formula	space group	system	experimental value	functional	result
VFeCoSi	F-43m	neutral Co-on-vanadium antisite defect, 32-atom cell	-	DFT-PBEsol	density of states within about 0.4 eV of the Fermi energy 0.758 states/eV per atom; spin polarization P close to the Fermi level 37.82 %; net spin magnetization integrated over the cell 15.77 Bohr magnetons; largest atomic spin magnetic moment 1.225 Bohr magnetons
beta-TaNO	P21/c	N-site C, 1 in 8	-	DFT-PBE	net spin magnetization integrated over the cell 0.999 Bohr magnetons; largest atomic spin magnetic moment 0.231 Bohr magnetons
gallium(III) phosphide	-	(110) slab, 5.8 Å film	ionisation energy = 6.01 eV ((110) face)	HSE06@PBE	ionization potential 5.81 eV
half-Heusler MnPtSb	-	-	ordered moment = 4.02 μB (half-Heusler, for Mn, spin moment only, XMCD sum rules)	DFT-PBE	density of states within about 0.2 eV of the Fermi energy 0.304 states/eV per atom; average electron speed at the Fermi level 7.070 10⁵ m/s; spin polarization P close to the Fermi level 65.66 %; largest atomic spin magnetic moment 3.875 Bohr magnetons
NaLiSiH6	F-43m	(110) slab, 5.0 Å film	-	DFT-r2SCAN	geometric slab thickness excluding atomic radii 4.687 Å; closest atom–atom distance 1.533 Å
Fe2Ni	C2/m	(100) slab, 6.1 Å film	-	DFT-r2SCAN	magnetic moment 2.14 μB/atom
BiSbSe3	Pnma	-	-	DFT-PBEsol	ΔEf -0.31 eV/atom
Zr2N	P42/mnm	-	-	DFT-r2SCAN	unit-cell parameter a 5.416 Å; c-axis lattice parameter 3.304 Å